SrCaLa2Pt [P4/mmm] was studied in optB86b-vdW, where its density of states within about 0.2 eV of the Fermi level equals 1.131 states/eV per atom.
Within PBEsol, TiNi2Pb [Fm-3m] is found to have a density of states within about 0.2 eV of the Fermi level of 0.647 states/eV per atom, a mean Fermi velocity of 3.180 10⁵ m/s, a shear modulus (Hill average) of 23.32 GPa, a Young's modulus (Hill average) of 66.70 GPa, an elastic constant C11 of 168.1 GPa and an elastic constant C12 of 154.0 GPa.
Within rVV10, SrTiPd2Al [I-4m2] is found to have a density of states within about 0.2 eV of the Fermi level of 1.257 states/eV per atom.
Y2RuZn [P4/mmm] was studied in WC, where its density of states within about 0.2 eV of the Fermi level equals 0.694 states/eV per atom.
HfNbCAl [P6_3mc] was studied in PBEsol, where its density of states within about 0.2 eV of the Fermi level equals 0.295 states/eV per atom, its shear modulus (Hill average) equals 116.2 GPa, its Young's modulus (Hill average) equals 282.6 GPa, its elastic constant C11 equals 322.3 GPa, its elastic constant C12 equals 87.90 GPa and its elastic constant C13 equals 101.0 GPa.
Within LDA, SnReS2Se2 [P-6m2] is found to have a density of states within about 0.2 eV of the Fermi level of 0.441 states/eV per atom.
WPd2In [P4/mmm] was studied in r²SCAN, where its density of states within about 0.2 eV of the Fermi level equals 0.599 states/eV per atom, its Drude plasma energy (mean over directions) equals 5.839 eV, its Drude plasma energy (in the basal plane) equals 5.853 eV, its Drude plasma energy (along c) equals 5.811 eV, its resistivity times mean free path, ρλ (mean over directions) equals 9.898 10⁻¹⁶ Ω m² and its resistivity times mean free path, ρλ (in the basal plane) equals 9.620 10⁻¹⁶ Ω m².
MgSc2Se [R-3m] was studied in HSE12s, where its density of states within about 0.2 eV of the Fermi level equals 0.643 states/eV per atom and its mean Fermi velocity equals 4.092 10⁵ m/s.
Co7Cu [Fm-3m] was studied in LDA, where its density of states within about 0.2 eV of the Fermi level equals 1.214 states/eV per atom, its spin polarisation near the Fermi level equals -59.39 % and its largest spin moment on one atom equals 1.534 μB.
GaAl4N2As3 [R3m] (biaxially strained by -0.75% in the (0001) plane) was studied in HSE06, where its density of states within about 0.2 eV of the Fermi level equals 0.030 states/eV per atom, its energy relative to the unstrained cell equals 1.230 meV/atom and its mean in-plane stress, positive in tension equals -1.520 GPa.
Within PBEsol, Ag2ZnSiS2Te2 [Fmm2] is found to have a density of states within about 0.2 eV of the Fermi level of 0.046 states/eV per atom.
Within PBEsol, Hf2W3Pt [R-3m] is found to have a density of states within about 0.2 eV of the Fermi level of 0.834 states/eV per atom, a shear modulus (Hill average) of 92.28 GPa, a Young's modulus (Hill average) of 244.9 GPa, an elastic constant C11 of 373.7 GPa, an elastic constant C12 of 190.4 GPa and an elastic constant C13 of 145.3 GPa.
Within PBEsol, In2AlAs3 [Cm] is found to have a density of states within about 0.2 eV of the Fermi level of 0.387 states/eV per atom.
YAgZn2 [Fm-3m] was studied in WC, where its density of states within about 0.2 eV of the Fermi level equals 0.370 states/eV per atom and its mean Fermi velocity equals 6.271 10⁵ m/s.
Within HSE06, CrB-type MnB is found to have a density of states within about 0.2 eV of the Fermi level of 0.258 states/eV per atom, a spin polarisation near the Fermi level of -22.29 % and a largest spin moment on one atom of 3.197 μB.
NiZnAl [P4_2/mmc] (at the lattice parameters of NiZnGa) was studied in r²SCAN, where its density of states within about 0.2 eV of the Fermi level equals 0.355 states/eV per atom, its largest spin moment on one atom equals 0.000 μB, its Drude plasma energy (mean over directions) equals 6.409 eV, its Drude plasma energy (in the basal plane) equals 6.939 eV, its Drude plasma energy (along c) equals 5.189 eV and its resistivity times mean free path, ρλ (mean over directions) equals 10.31 10⁻¹⁶ Ω m².
Zr2Sn [I4/mcm] was studied in HSE06, where its density of states within about 0.2 eV of the Fermi level equals 0.374 states/eV per atom, its shear modulus (Hill average) equals 73.47 GPa, its Young's modulus (Hill average) equals 181.2 GPa, its elastic constant C11 equals 189.4 GPa, its elastic constant C12 equals 72.57 GPa and its elastic constant C13 equals 67.38 GPa.
Within r²SCAN, MoGeSi [C2/c] (on the lattice of TiGeSi) is found to have a density of states within about 0.2 eV of the Fermi level of 0.144 states/eV per atom.
Within rSCAN, SnGe5 [Imm2] (biaxially strained by +3% in the (010) plane) is found to have a density of states within about 0.2 eV of the Fermi level of 0.034 states/eV per atom.
Within LDA, Al2Rh [C2/m] is found to have a density of states within about 0.2 eV of the Fermi level of 0.443 states/eV per atom.
Within OFR2, HfIr2 [Cmmm] is found to have a density of states within about 0.2 eV of the Fermi level of 0.594 states/eV per atom.
Within LDA, MoTiSiGe3 [C2] is found to have a density of states within about 0.2 eV of the Fermi level of 0.458 states/eV per atom.
Ni2Al [Cmc2_1] (external pressure of 2.5 GPa) was studied in r²SCAN-L, where its density of states within about 0.2 eV of the Fermi level equals 0.740 states/eV per atom.
Ta2Mo2CN [P-3m1] was studied in vdW-DF3-opt1, where its density of states within about 0.2 eV of the Fermi level equals 0.565 states/eV per atom.
Within OFR2, L10 FePt [P4/mmm] is found to have a density of states within about 0.2 eV of the Fermi level of 0.613 states/eV per atom, a mean Fermi velocity of 5.414 10⁵ m/s, a spin polarisation near the Fermi level of -39.23 % and a largest spin moment on one atom of 2.963 μB. In the lab, FePt (P4/mmm) shows an ordered moment of 2.8 μB (for Fe, by neutron diffraction, on a bulk sample).
Pd2Cd5Au [Cmmm] was studied in vdW-DF3-opt1, where its density of states within about 0.2 eV of the Fermi level equals 0.331 states/eV per atom.
Within LDA, Au3InBi2 [I4/mmm] (remark: doubtful) is found to have a density of states within about 0.2 eV of the Fermi level of 0.457 states/eV per atom.
Within HSEsol, AgCu8 [I4/mmm] (biaxially strained by +2.4% in the (001) plane) (remark: doubtful: the k-mesh, or the interpolation on it, may be too coarse) is found to have a density of states within about 0.2 eV of the Fermi level of 0.235 states/eV per atom.
Within HSEsol, RbNaIn2Si2 [P4mm] is found to have a density of states within about 0.2 eV of the Fermi level of 0.121 states/eV per atom.
Within HSEsol, In4NSb3 [P3m1] is found to have a density of states within about 0.2 eV of the Fermi level of 0.120 states/eV per atom.
Within r²SCAN, B11 TiAg [P4/nmm] (+2.4% uniaxial strain along [110]) is found to have a density of states within about 0.2 eV of the Fermi level of 0.382 states/eV per atom, a mean Fermi velocity of 4.369 10⁵ m/s, an energy relative to the unstrained cell of 2.038 meV/atom and a uniaxial stress, positive in tension of 1.655 GPa.
Within TPSS, MgZrIrCo [F-43m] (biaxially strained by +1.5% in the (110) plane) is found to have a density of states within about 0.2 eV of the Fermi level of 0.344 states/eV per atom and a mean Fermi velocity of 3.264 10⁵ m/s.